Computed values

crystal, symmetry, system, method, remark, result, measured
hexagonal Al1 Ti2, P6_3/mmc, -, HSE06, -, electronic DOS in a window of about ±0.2 eV centered on the Fermi energy 0.741 states/eV per atom, -
tetragonal Au1 In1 Sn1, P4_2/mmc, -, PBEsol, -, B_0 74 GPa, -
Tl2HgSiSe4, I-42m, +3.6% shear strain between [110] and [001], DD-RSH-CAM, -, calculated E_gap 1.61 eV, -
monoclinic Nb1 S4 W1, C2/m, -, HSE06, -, calculated E_gap 0.00 eV, -
tetragonal Ag1 Mg1 Se4 Zn2, I-42m, -, PBEsol, -, formation enthalpy -0.56 eV atom⁻¹, -
fluorite-type cobalt disilicide, -, -, HSE06, -, electronic DOS in a window of about ±0.2 eV centered on the Fermi energy 0.260 states/eV per atom; ⟨v_F⟩ 9.802 10⁵ m/s, -
BaSeBr, Immm, -4.5% uniaxial strain along [010], PBEsol, -, atomic volume 34.6 Å³/atom, -
hexagonal Ga1 Hf1 Pt1, P6_3/mmc, -, optB86b-vdW, without LO-TO splitting, highest-frequency Γ mode without LO–TO splitting 222 cm-1, -
A-gadolinium(III) oxide, -, -, HISS, -, atomic volume 14.1 Å³/atom, Gd2O3 (Ia-3): volume = 15.70 Å³/atom (diffraction)
monoclinic Al3 Ga1 N3 Sb1, Cm, -, r²SCAN, -, crystallographic density D_x 4.137 g/cm^3; mean nearest-neighbour distance 1.970 Å; length of lattice vector b 3.272 Å; mean distance between the antimony site and the 4 closest atoms 2.634 Å, -
orthorhombic Al1 As1 In4 N4, Imm2, -, SevenNet-l3i5 (machine-learned potential), -, θ_D from elastic constants 327.3 K, -
tetragonal Ga1 Ge1 In1 Te3, I4mm, +2% biaxial strain parallel to (100), r2SCAN+SOC, -, atomic volume 29.0 Å³/atom, -